Calculated properties

Compound	Symmetry	Theory	Volume per atom [Å³/atom]	experiment
monoclinic CdAu₂F₁₂	C2/c, No. 15	r2SCAN meta-GGA	14.6	volume = 14.52 Å³/atom (diffraction)
Ti2MnSi3	P63/mmc	r2SCAN meta-GGA	13.1	-